Computed values

We ran DFT (LDA) on cubic VNiSi (space group #216) and found that its net magnetization is 0.3 μB per atom.

When CdCrS2 (space group R3m) (on the lattice of CdCrSe2) is calculated with DFT (LDA), the net magnetization is 1.0 μB per atom.

We ran DFT-PBE on cubic V2MnSi (space group #225) (remark: doubtful) and found that its net magnetization is 0.2 μB per atom.

As measured, Co (Fm-3m) has a saturation moment per atom of 1.75 μB (fcc). We ran DFT-r2SCAN on face-centered cubic Co and found that its net magnetization is 1.8 μB per atom.

We ran DFT-PBE on Heusler MnNi2Ge (space group #225) (at p = 7.5 GPa) and found that its net magnetization is 1.0 μB per atom.

We ran DFT-r2SCAN on orthorhombic Mg2NiGaO5 (space group #46) and found that its net magnetization is 0.1 μB per atom.

We ran DFT-PBE on hexagonal PdRuSi (space group #189) and found that its net magnetization is 0.1 μB per atom.

Measurements on SrFe0.5Co0.5O3 (alloy, Pm-3m) find a saturation moment per atom of 0.604 μB. When double perovskite Sr2FeCoO6 (space group #225) is calculated with DFT-PBEsol, the net magnetization is 0.6 μB per atom.

When antiperovskite Fe3GaC (ferromagnetic configuration) is calculated with DFT-PBE (remark: doubtful), the net magnetization is 0.7 μB per atom.

We ran DFT-PBE on orthorhombic MnB4 (space group #58) (antiferromagnetic order between adjacent (110) planes) and found that its net magnetization is 0.0 μB per atom.

When GdGa2AlO6 (space group R3) (+1.5% uniaxial strain along [0001]) is calculated with DFT-PBEsol, the net magnetization is 0.7 μB per atom.

Measurements on GdRh3B (Pm-3m) find a saturation moment per atom of 1.374 μB (cubic perovskite, ceramic, 2 K, isothermal magnetisation). We ran revPBE on cubic GdRh3B (space group #221) and found that its net magnetization is 1.4 μB per atom.

We ran DFT-PBE on monoclinic Fe2PtNi (space group #10) (+3% uniaxial strain parallel to [010]) and found that its net magnetization is 1.6 μB per atom.

When monoclinic VPtTe4 (space group #10) (at p = 6 GPa) is calculated with r2SCAN+rVV10, the net magnetization is 0.3 μB per atom.

When rhombohedral Mn4O3S3 (space group #155) is calculated with HSEsol, the net magnetization is 0.0 μB per atom.

We ran DFT-PBE on orthorhombic MgV2O4 (space group #74) and found that its net magnetization is 0.6 μB per atom.

When orthorhombic CoAg (space group #43) is calculated with DFT-PBE, the net magnetization is 0.8 μB per atom.

When orthorhombic Fe2CoPt3Ni2 (space group #25) (+6.75% shear deformation between [001] and [010]) is calculated with AM05, the net magnetization is 1.3 μB per atom.

When unstrained FeNi2 (alloy, Fm-3m) is measured, the saturation moment per atom is 1.444 μB (2 K, SQUID). When FeNi2 (space group I4/mmm) (+2.4% biaxial strain in the (001) plane) is calculated with DFT-r2SCAN, the net magnetization is 1.4 μB per atom.

When tetragonal HfVO4 (space group #109) is calculated with DFT-PBE, the net magnetization is 0.2 μB per atom.

When monoclinic CuZnO2 (space group #8) is calculated with BLYP, the net magnetization is 0.0 μB per atom.

In the lab, Co0.5Zn0.5Fe2O4 (alloy, Fd-3m) shows a saturation moment per atom of 0.8286 μB (nanostructure, 4 K, VSM to 10 T). When cubic CoZnFe4O8 (space group #216) is calculated with PBE+U, the net magnetization is 1.2 μB per atom.

We ran DFT-r2SCAN on monoclinic Li2Cr4O7 (space group #15) and found that its net magnetization is 0.0 μB per atom.

When hexagonal ReMo3S8 (space group #187) is calculated with PBE+D3(BJ), the net magnetization is 0.0 μB per atom.

We ran PBE0 on rhombohedral VCl3 (space group #148) (remark: not the ground state) and found that its net magnetization is 0.0 μB per atom.

When CuMnVO4 (space group Cmcm) is calculated with PBE+U, the net magnetization is 0.0 μB per atom.

When orthorhombic Co2TiAg (space group #25) (at the lattice parameters of Co2NiAg) is calculated with optB88-vdW, the net magnetization is 0.2 μB per atom.

We ran DFT-r2SCAN on orthorhombic VWSe5 (space group #31) (at p = 2.5 GPa) and found that its net magnetization is 0.1 μB per atom.

We ran LAK on tetragonal Li2HfVO4 (space group #123) and found that its net magnetization is 0.3 μB per atom.

When cubic MnPtNi6 (space group #225) is calculated with DFT-PBEsol, the net magnetization is 0.9 μB per atom.

We ran SCAN on monoclinic HfCu3O4 (space group #10) (at p = 1.5 GPa) and found that its net magnetization is 0.1 μB per atom.

Experiment gives FePd (alloy, Fm-3m) a saturation moment per atom of 1.685 μB (magnetic induction). We ran PW91 on hexagonal FePd (space group #187) and found that its net magnetization is 1.6 μB per atom.